DFT results

Formula, Space group, System, Method, Vacuum work function [eV], measured
Al1 Fe1, P4/mmm, "(001) facet, Al-terminated, with Fe beneath", r²SCAN, 3.44, -
DyPd2Sn, Fm-3m, "(111) surface, ending in Pd over Sn", r²SCAN, 4.46, -
C15 LaMg2, Fd-3m, "(111) surface, ending in La over Mg", r²SCAN, 3.05, -
Fe2 Se4 V1, C2/m, "(201̄) facet, Se-terminated, with Se and Fe beneath", r²SCAN, 5.14, -
Y3IrGa3, C2/m, "(20-1) surface, ending in Y over Y and Ga", r²SCAN, 3.00, -
Fe1 Ge1 V2, Ama2, "(100) facet, terminated by half a plane of V, with VFeGe beneath", r²SCAN, 3.79, -
C1 Ga1 Ta2, R3m, "(011̄2) facet, Ta-terminated, with C, Ta and Ga beneath", r²SCAN, 3.84, -
In4 Pd1 Rh3, R3̄m, "(0001) facet, In-terminated, with Rh and In beneath", r²SCAN, 4.42, -
Fe2 Si1, P6̄2m, "(112̄0) facet, Fe-terminated, with 2 Fe beneath", r²SCAN, 4.30, -
rock salt InSe, Fm3̄m, "(111) facet, terminated by half a plane of In, with Se beneath", r²SCAN, 3.90, "InSe (R3m): work function = 4.5 eV ((001) face, XPS secondary-electron cutoff)"
C2 Co1 La1, Cc, "(001) facet, La-terminated, with C beneath", r²SCAN, 2.41, -
Ge2 Pd1 Sn1 Sr1, I4mm, "(101) facet, terminated by half a plane of Sr, with Ge beneath", r²SCAN, 3.06, -
V1 W3, Fm3̄m, "(110) facet, V1 W3-terminated, with V1 W3 beneath", r²SCAN, 4.80, -
MgCu2-type BaPd₂, -, "(100) facet, Ba-terminated, with 2 Pd beneath", r²SCAN, 2.11, -
As3 Bi4 S1, Pm, "(100) facet, terminated by 2 As, with 2 Bi beneath", r2SCAN+rVV10, 5.35, -
Pd5 Y3, Cmcm, "(110) facet, Pd-terminated, with Pd and 2 Y beneath", r²SCAN, 3.55, -
B1 In1 La3, Pm3̄m, "(100) facet, La₂B-terminated, with LaIn beneath", r²SCAN, 2.84, -
Ba1 Sn1, Cmcm, "(001) facet, terminated by half a plane of Ba1 Sn1, with Ba1 Sn1 beneath", r²SCAN, 2.92, -
Sc1 Ti2, Cmcm, "(100) facet, Ti-terminated, with Ti beneath", r²SCAN, 3.37, -
TaW7, Im-3m, "(211) surface, ending in half a plane of W over TaW3", r²SCAN, 4.42, -
Au1 Hf1 Zr1, I4mm, "(001) facet, terminated by half a plane of Au, with Hf beneath", r²SCAN, 4.60, -
Si3 Ti5, P6₃/mcm, "(0001) facet, terminated by 2 Ti, with Ti₃Si₃ beneath", r²SCAN, 2.85, Si3 Ti5 (P63/mcm): work function = 3.71 eV
Y8Si11, Imm2, "(013) surface, ending in half a plane of Si over Y", r²SCAN, 3.82, -
O9 Y1 Zr4, P1, "(001) facet, YO-terminated, with O, Zr and 2 O beneath", r²SCAN, 3.12, -
B1 Co3 Sn1, Pm3̄m, "(111) facet, Co₃Sn-terminated, with B beneath", r²SCAN, 4.37, -
ZrPt3Al2, P63/mmc, "(10-14) surface, ending in Al over Pt", r²SCAN, 4.41, -
Ru3 V2 Zn1, P4/mmm, "(100) facet, terminated by half a plane of Ru, with V₂Zn beneath", r²SCAN, 3.82, -
Er1 Mn2 Si2, I4/mmm, "(101) facet, terminated by half a plane of Er, with Mn beneath", r²SCAN, 3.39, -
B2 Ru3 Yb1, P6/mmm, "(0001) facet, terminated by half a plane of YbB₂, with 3 Ru beneath", r²SCAN, 3.52, -
Ba2Pd5Ge4, Cmce, "(021) surface, ending in 4 Ge over Ba", r²SCAN, 3.76, -
Ca1 N1 Sn1 Sr1, Cmcm, "(010) facet, Sn-terminated, with Sn beneath", r²SCAN, 4.68, -
In1 Rh1 U1, P6̄2m, "(0001) facet, U₃Rh-terminated, with Rh₂In₃ beneath", r²SCAN, 2.88, -